| compound | space group | system | method | remark | result | experimental value |
|---|---|---|---|---|---|---|
| Bi2ScAlO6 | R3 | +1.5% biaxial strain in the (0001) plane, other dimensions held | DFT (r2SCAN) | without LO-TO splitting | highest Γ-point phonon frequency 695 1/cm | - |
| cubic AgAlGe | F-43m, no. 216 | - | DFT (PBEsol) | without LO-TO splitting | highest Γ-point phonon frequency 225 1/cm | - |
| tetragonal CoRh$_{3}$Sn$_{8}$ | P422, no. 89 | - | MACE-MPA-0 (machine-learned potential) | - | frequency of the lowest Γ-point optical mode (negative values denote imaginary frequencies) 58.01 1/cm | - |
| ZnAl2SnN4 | I-42m | - | r2SCAN+SOC | - | electron band mass 0.22 m₀ | - |
| monoclinic Ti$_{6}$Al$_{3}$CN$_{2}$ | C2/m, no. 12 | - | r2SCAN-L | - | calculated band gap 0.00 eV | - |
| rhombohedral Hf$_{3}$STe$_{5}$ | R3, no. 146 | - | r2SCAN+D3(BJ)+SOC | - | average DOS within approximately ±0.4 eV of the Fermi level 0.203 states/eV per atom | - |
| trigonal ordered Cs$_{0.5}$Na$_{0.5}$ZnSb | P-3m1, no. 164 | - | LAK | doubtful: it includes the strain energy of another functional's geometry | E$_{f}$ -0.45 eV atom⁻¹ | - |
| tetragonal RaAuSeF | P4/nmm, no. 129 | -1.5% equibiaxial strain in (110) | rSCAN | - | calculated band gap 0.54 eV | - |
| cubic SrCa$_{3}$Cu | Pm-3m, no. 221 | with the lattice vectors of SrCa$_{3}$Pt | DFT (PBEsol) | - | calculated band gap 0.00 eV | - |
| tetragonal Hf$_{2}$RuRh | P4/mmm, no. 123 | - | DFT (PBEsol) | - | average DOS within approximately ±0.2 eV of the Fermi level 0.687 states/eV per atom; ⟨v$_{F}$⟩ 4.181 10⁵ m/s; polycrystalline shear modulus in the Voigt-Reuss-Hill approximation 63.20 GPa; Young's modulus (Voigt–Reuss–Hill average) 171.8 GPa; elastic stiffness coefficient c$_{11}$ 282.4 GPa; elastic stiffness coefficient c$_{12}$ 156.2 GPa | - |
| C54 TiSi2 | Fddd | +0.8% biaxial strain in the (100) plane | DFT (r2SCAN) | - | average DOS within approximately ±0.2 eV of the Fermi level 0.351 states/eV per atom; Drude ħω_p (rms average over x, y and z) 5.266 eV; ρ × λ (directional average) 12.22 10⁻¹⁶ Ω m²; strain energy per atom 2.185 meV/atom; mean in-plane stress (negative in compression) 2.993 GPa | unstrained TiSi2 (Fddd): plasma energy = 4.2 eV (optical) |
| trigonal Ta$_{4}$Zr$_{2}$C$_{3}$ | P31m, no. 157 | - | hybrid DFT (HSE06) | - | atomic volume 14.7 Å^3/atom | - |
| monoclinic Rb$_{3}$At$_{2}$IBr$_{3}$Cl$_{3}$ | Cm, no. 8 | - | DFT (PBEsol) | doubtful | hole effective mass (harmonic mean over directions) 1.193 m₀ | - |
| orthorhombic ordered Si$_{0.5}$Ge$_{0.5}$C | Ama2, no. 40 | - | rSCAN | - | average DOS within approximately ±0.4 eV of the Fermi level 0.270 states/eV per atom | - |
| triclinic Hg$_{2}$SiSe$_{2}$S$_{2}$ | P1, no. 1 | - | PBEsol+D3(BJ) | - | hole effective mass (harmonic mean over directions) 0.875 m₀ | - |
| trigonal ordered Ga$_{0.25}$Al$_{0.75}$N | P3m1, no. 156 | pressure: 20 GPa | DFT (PBEsol) | without LO-TO splitting | highest Γ-point phonon frequency 882 1/cm | - |
| trigonal GaBNP | P3m1, no. 156 | pressure: 4 GPa | DFT (PBEsol) | - | calculated smallest direct gap 0.529 eV | - |
| Pd4GeSi | P4mm | on the lattice of Ni4GeSi | DFT (PBEsol) | - | basal-plane ρ$_{e}$-ph at 300 K 12.06 micro-ohm cm; phonon resistivity ρ$_{ph}$ parallel to c at T = 300 K 15.13 micro-ohm cm; electron-phonon coupling strength λ 0.155; electronic mean free path at T = 300 K 26.54 nm | - |
| orthorhombic HfMoC | Fmmm, no. 69 | - | hybrid DFT (HSE06) | - | average DOS within approximately ±0.2 eV of the Fermi level 0.387 states/eV per atom | - |
| hexagonal Au$_{3}$Zn | P-6m2, no. 187 | - | MACE-MPA-0 (machine-learned potential) | - | atomic volume 17.4 Å^3/atom | Au3Zn (Cmce): volume = 16.26 Å³/atom (diffraction) |
| cubic TiAgCuSn | F-43m, no. 216 | - | optB88-vdW | - | average DOS within approximately ±0.2 eV of the Fermi level 0.972 states/eV per atom; ⟨v$_{F}$⟩ 2.361 10⁵ m/s | - |
| tetragonal Sr$_{4}$Bi$_{2}$O | I4mm, no. 107 | - | DFT (r2SCAN) | - | a-axis lattice constant 5.015 Å; c 17.70 Å; volumetric mass density 5.853 g/cc; average distance from each atom to its closest neighbor 2.906 Å | - |
| B19 MoRh | Pmma, no. 51 | +2.4% [010] uniaxial strain | AM05 | doubtful | strain energy per atom 11.45 meV/atom | - |
| ZnS | P3m1 | - | GW (G₀W₀@r2SCAN) | - | calculated smallest direct gap 3.664 eV | ZnS (cubic, F-43m): band gap = 3.8 eV (single crystal) |